First-principles data

formula & space group & case & theory & remark & result & measured \\
\hline
kyanite (Al$_2$SiO$_5$) & - & - & PBE0@PBE & - & calculated largest eigenvalue gap in the neighborhood of the Fermi level 8.479 eV; calculated ε(lowest unoccupied) − ε(highest occupied) 8.479 eV & band gap 9.4 eV (kyanite, 300 K, normal-incidence specular reflectance) \\
Al3AsSb2 & P3m1 & - & PBE+D3(BJ) & doubtful: it includes the strain energy of another functional's geometry & heat of formation -0.16 eV/atom & - \\
MnFeP2Te6 & R3 & sheet, 1 layer & r2SCAN+rVV10 & doubtful & total magnetic moment per atom 0.29 μB/atom & - \\
TaNbN$_2$ (tantalum niobium nitride) & P$\bar{3}$m1, trigonal & - & WC & - & density of states N(E) averaged over approximately E$_F$ ± 0.2 eV 0.280 states/eV per atom; Fermi velocity averaged over the Fermi surface 4.458 10⁵ m/s & - \\
CdMnTe$_2$ (cadmium manganese telluride) & P$\bar{3}$m1, trigonal & (11$\bar{2}$0) slab, 8.5 Å film & DFT-PBE & - & calculated energy gap 0.22 eV & bulk CdMnTe2 (alloy, F-43m): band gap 2.1 eV (293 K, optical absorption edge) \\
BaCaF$_4$ (barium calcium fluoride) & R$\bar{3}$m, rhombohedral & (11$\bar{2}$0) slab, 10.3 Å film & DFT-PBEsol & - & calculated energy gap 5.53 eV & - \\
intermetallic HfWFe$_2$ & P4/mmm, tetragonal & (110) slab, 6.4 Å film & DFT-PBEsol & - & surface formation energy 2.39 J/m^2 & - \\
Heusler InMnNi$_2$ & - & (110) slab, 6.4 Å film & PW91 & doubtful: it includes the strain energy of another functional's geometry & surface formation energy 1.31 J/m^2 & - \\
HfSnSi2O8 & Cmm2 & neutral H interstitial, 24-atom cell, from the pure elements & MACE-MPA-0 (machine-learned potential) & - & formation energy E$_f$ 0.00 eV & - \\
TiZrGe$_2$Si$_2$ & C2, monoclinic & - & PET-MAD-S 1.6 (machine-learned potential) & - & incompressibility 111 GPa & - \\
Bi$_3$Te$_2$Se & P3m1, trigonal & neutral V$_{\mathrm{Bi}}$ (site 2 of 6), 36-atom cell, from the pure elements & PBE+D3(BJ) & - & formation energy E$_f$ 1.90 eV & - \\
Sc$_5$AlN$_6$ (scandium aluminum nitride) & C2/m, monoclinic & - & DFT (LDA) & doubtful: it includes the strain energy of another functional's geometry & heat of formation -2.21 eV/atom & - \\
WMo3S6Te2 & Pm & - & SevenNet-l3i5+D3(BJ) (machine-learned potential) & - & arithmetic mean of the Voigt and Reuss shear moduli 20.10 GPa; isotropic Young's modulus in the Voigt–Reuss–Hill (VRH) scheme 54.49 GPa; highest zone-center phonon frequency of the computed cell 456.6 cm⁻¹; Hill-averaged Poisson ratio 0.356 & - \\
MgZnO2 & P4/mmm & neutral O vacancy (next to 4 Mg and 2 Zn), 32-atom cell, from the pure elements & DFT-PBEsol & - & formation energy E$_f$ 5.65 eV & - \\
Cu2HfP2 & P-3m1 & - & DFT-r2SCAN & - & density of states N(E) averaged over approximately E$_F$ ± 0.4 eV 0.122 states/eV per atom & - \\
BaCdSbF & P4/nmm & (100) surface, 9.3 Å film & PBE+D3(BJ) & - & calculated energy gap 0.83 eV & - \\